Zr3O (space group #167), under uniaxial strain of +1.5% in the [0001] direction; PET-MAD-S 1.6 (machine-learned potential); volume per atom 18 Å3/atom; vs lab value: unstrained Zr3O (R-3c): volume = 17.83 Å³/atom (diffraction)
rhombohedral GeTe, ε_biax = -0.8% in the (0001) plane; DFT-PBEsol; computed bandgap energy 0.3 eV; vs lab value: unstrained GeTe (R3m): optical gap = 0.8 eV (crystalline, approximate absorption edge, probably Burstein-shifted above the true gap)
ordered W0.5Mo0.5O3, two-dimensional structure; DFT-PBE (remark: doubtful); VBM depth below vacuum 8.8 eV
rutile (TiO2); vdW-DF (remark: without LO-TO splitting); maximum zone-center phonon frequency (no LO-TO splitting) 763 cm⁻¹; vs lab value: highest zone-centre phonon = 826 cm⁻¹ (rutile, Raman)
SbVAs2F2 (space group #187), ε_biax = -4.5% in the (0001) plane; vdW-DF-cx; density of electronic states g(E) within roughly 0.2 eV on either side of the Fermi level 0.438 states/eV per atom
FeAuNi2 (space group #51); PET-OMat-S (machine-learned potential); E_f 0.0 eV atom⁻¹
InGaAsSb (space group Pmm2), +0.8% biaxial strain in the (100) plane; DFT-PBEsol; distance from Sb to its farthest first-shell neighbor 2.783 Å; (100) out-of-plane strain -0.515 %
Cu3VO4 (space group #121), under uniaxial strain of +2% in the [100] direction; DFT-PBE (remark: doubtful: the gap is so narrow that the bands may be crossed or inverted); computed bandgap energy 0.1 eV; vs lab value: Cu3VO4 (I-42m): optical gap = 1.17 eV (roughly, at an unstated temperature, by diffuse reflectance, on a powder)